crystal & space group & system & theory & remark & result & expt. \\
\hline
InHF2 & P63/mmc & - & SevenNet-0 (machine-learned potential) & - & V/N 19.8 A^3/atom & - \\
eriochalcite (H$_4$CuO$_2$Cl$_2$) & - & under an applied pressure of 7.5 GPa & PET-OMat-S+D3(BJ) (machine-learned potential) & - & V/N 9.8 A^3/atom & H4CuO2Cl2 (Pmna) at ambient pressure: volume 12.57 Å³/atom (diffraction) \\
CoPtNi$_2$Si$_4$ & Pm & under uniaxial strain of -1% in the [100] direction & PBEsol & doubtful & strain-induced change in total energy 0.721 meV per atom & - \\
ZnTe & R3m & - & LDA & - & V/N 27.1 A^3/atom & ZnTe (F-43m): volume 28.22 Å³/atom (diffraction) \\
Na2CaSiSe4 & I-42m & - & PET-OMat-S (machine-learned potential) & - & formation energy -1.09 eV/atom & - \\
HgZn$_5$Se$_4$Te$_2$ & P31m & - & PBEsol & - & direction-averaged hole mass m$_h$ (harmonic mean) 0.179 m₀ & - \\
MgGa$_2$SnN$_4$ & Pmm2 & under uniaxial strain of -3.6% in the [010] direction & HSE06 & - & maximum distance from Ga to its first-shell neighbors 2.031 Å; average transverse strain 0.903 % & - \\
Ge (germanium) & P4$_3$2$_1$2 & biaxially strained by +0.5% in the (001) plane & GFN1-xTB (tight binding) & - & CBM effective mass 0.10 m₀ & unstrained Ge (Fd-3m): electron mass 0.08 m_e (smallest effective mass) \\
Lu2Ni3MnGe4 & P-4m2 & - & PBEsol & - & V/N 15.2 A^3/atom & - \\
In$_2$AlPAs$_2$ & P$\bar{3}$m1 & - & revTPSS & doubtful: it includes the strain energy of another functional's geometry & formation energy -0.11 eV/atom & - \\
Pt$_7$Ni & Fm$\bar{3}$m & FM & PBEsol & - & formation energy -0.02 eV/atom & - \\
CrCu$_3$ & Pm$\bar{3}$m & - & BLYP & not the ground state & calculated bandgap 0.00 eV & - \\
ZrPt$_2$S$_6$ & C2/m & under uniaxial strain of -0.5% in the [010] direction & vdW-DF-cx & - & calculated direct gap E$_g$,dir 1.046 eV & - \\
BaLaTi$_2$N$_5$ & P4/mmm & under uniaxial strain of +1.5% in the [001] direction & WC & - & average DOS within approximately ±0.2 eV of the Fermi level 0.601 states/eV per atom; strain-induced change in total energy 1.591 meV per atom; applied uniaxial stress (σ > 0 for tension) 2.739 GPa & - \\
ScAgSe$_2$ & P$\bar{3}$m1 & - & r2SCAN & - & direction-averaged hole mass m$_h$ (harmonic mean) 0.297 m₀ & - \\
Ga$_2$B$_2$P$_3$Sb & R3m & - & TASK & - & direction-averaged hole mass m$_h$ (harmonic mean) 0.221 m₀ & - \\
ordered Cd$_{0.25}$Hg$_{0.75}$Te & I$\bar{4}$2m & biaxially strained by +2% in the (100) plane & HISS+SOC & - & calculated direct gap E$_g$,dir 0.242 eV; strain-induced change in total energy 4.673 meV per atom; mean biaxial stress (tension positive) 0.999 GPa & - \\
ordered La$_2$Ru$_2$Al$_{0.5}$Ga$_{0.5}$ & C2 & biaxially strained by +2.4% in the (100) plane, cell otherwise fixed & TASK & - & average DOS within approximately ±0.2 eV of the Fermi level 0.404 states/eV per atom & - \\
Ag$_2$PbSiO$_4$ & I$\bar{4}$ & - & HSE06 & - & calculated direct gap E$_g$,dir 2.765 eV & - \\
Mg$_3$Zn$_3$S$_4$Se$_2$ & P3m1 & under uniaxial strain of -2% in the [1$\bar{1}$00] direction & PBEsol & - & direction-averaged hole mass m$_h$ (harmonic mean) 0.433 m₀; strain-induced change in total energy 1.824 meV per atom; applied uniaxial stress (σ > 0 for tension) -1.246 GPa & - \\
ordered ZnS$_{0.8}$Te$_{0.2}$ & I$\bar{4}$ & - & HSE06 & - & CBM effective mass 0.17 m₀ & - \\
Al3BN2Sb2 & Pm & on the lattice of Ga3BN2Sb2 & BEEF-vdW & - & average DOS within approximately ±0.2 eV of the Fermi level 0.242 states/eV per atom & - \\
NbRu2Zn & Fm-3m & on the lattice of WRu2Zn & r2SCAN & - & mean nearest-neighbor separation 2.632 Å; mean Nb-site bond distance (CN = 8) 2.632 Å & - \\
tetragonal platinum monosulfide & - & biaxially strained by -0.75% in the (001) plane & r2SCAN & - & out-of-plane strain ε$_⊥$ for the (001) orientation 0.601 % & - \\